Calculated properties

- Sn2Ge5Se7 (space group R-3m): PET-OMAD-S (machine-learned potential) volume per atom 23 Å³/atom
- YCoGa5 (space group P4/mmm), +2.25% biaxial strain in the (001) plane: DFT (r2SCAN) cell length a 4.278 Å, unit cell dimension c 6.672 Å, ρ 6.752 g/cm³, mean nearest-neighbour distance 2.624 Å, shortest center-to-vertex distance in the Y coordination polyhedron 2.983 Å, maximum first-shell Y–neighbour separation r_max 3.025 Å [observed: unstrained YCoGa5 (HoCoGa5-type tetragonal, P4/mmm): a = 4.213, c = 6.793 Å (single crystal, 296 K, single-crystal X-ray diffraction)]
- Y4Ir7Pb6 (space group Im-3m): hybrid DFT (HSE06) formation energy per atom -0.5 eV/atom
- Ni12MgSi3 (space group P4/mmm): hybrid DFT (HSE06) (remark: doubtful) formation energy per atom -0.4 eV/atom
- In2AlBN4 (space group Pm): DFT (r2SCAN) harmonic mean of the directional hole effective masses 0.401 m₀
- TiCuSiP (space group P4/nmm), on the lattice of ZrCuSiP: MS2 D(E) averaged from about 0.2 eV below to about 0.2 eV above EF 0.242 states/eV per atom
- Hf3Ta2C3N2 (space group I4/mmm): hybrid DFT (HSE06) volume per atom 12 Å³/atom
- CoCu4Ag4 (space group I4/mmm): DFT (PBEsol) (remark: not the ground state) net spin moment 0.2 μ_B/atom
- Co2Pt3Ni2 (space group I4mm), +2.4% uniaxial strain along [110]: hybrid DFT (HSE06) computed E_gap 0.0 eV
- Li2GeBr4 (space group I4/mmm): PET-MAD-S 1.6 (machine-learned potential) formation energy per atom -1.1 eV/atom
- Zr2VSb (space group P4/mmm): DFT (r2SCAN) ρ 7.331 g/cm³, mean nearest-neighbour distance 2.972 Å, cell length a 3.610 Å, unit cell dimension c 6.172 Å, mean bond length between the V site and its 10 nearest neighbours 2.986 Å
- Rh2Al3 (space group Fddd): PET-OMAD-S (machine-learned potential) formation energy per atom -0.8 eV/atom